Calculated properties

tetragonal Al3NAs2 in I-4m2, #119, uniaxial strain ∥ [110]: +1.5%
functional: M06-SX
calculated energy band gap: 1.25 eV

cubic Hf3Sn intermetallic in Pm-3m, #221, constrained to the Ti3Sn lattice
functional: r2SCAN
density of states within about 0.2 eV of the Fermi energy: 0.828 states/eV per atom
mean Fermi velocity ⟨v_F⟩: 3.918 10⁵ m/s

In5AsSb4 in Cm
functional: HSE06
calculated E_g (direct): 0.212 eV

CsScS2 in P63/mmc, -4.5% uniaxial strain along [1-100]
functional: PBEsol
lowest optical phonon frequency at Γ (imaginary shown as negative): 49.61 cm^-1

monoclinic AgBS2 in C2/c, #15, biaxial ε_∥ = -1%, (001) plane
functional: r²SCAN+D3(BJ)
remark: doubtful: it relaxed to a cell whose proportions differ from the given one's by over 8%
E_strain: 1.124 meV/atom
average in-plane normal stress (+ tensile, − compressive): -0.987 GPa

cubic barium aluminum tantalate (Ba2AlTaO6) in Fm-3m, #225
functional: PBEsol
static ε_r: 22.9

orthorhombic ScAuCu intermetallic in Cmcm, #63
functional: PBEsol
ΔE_f: -0.54 eV atom⁻¹

orthorhombic Mg3CdTe2S2 in Cmm2, #35
functional: r2SCAN
atomic volume: 28.3 Å³/atom

NaC in Immm
functional: HSE06
atomic volume: 17.8 Å³/atom
observed: volume 18.05 Å³/atom (diffraction)

tetragonal YHfZr2 intermetallic in P4/mmm, #123
functional: HSE06
C13: 60.67 GPa
C33: 99.10 GPa
C44: 41.20 GPa
Poisson's ratio (Hill): 0.330
longitudinal sound velocity v_l (polycrystalline): 3.885 km s⁻¹
transverse acoustic velocity v_T in polycrystalline form: 1.955 km s⁻¹

orthorhombic Ti3C (titanium carbide) in Immm, #71
functional: r2SCAN
density of states within about 0.2 eV of the Fermi energy: 0.876 states/eV per atom
mean Fermi velocity ⟨v_F⟩: 2.532 10⁵ m/s

Na2POF5 in Imm2
functional: PBEsol
density: 2.339 g/cm³
average nearest-neighbor distance: 1.771 Å
length of lattice vector b: 7.205 Å
Na-site bond distance averaged over the first neighbor shell: 2.217 Å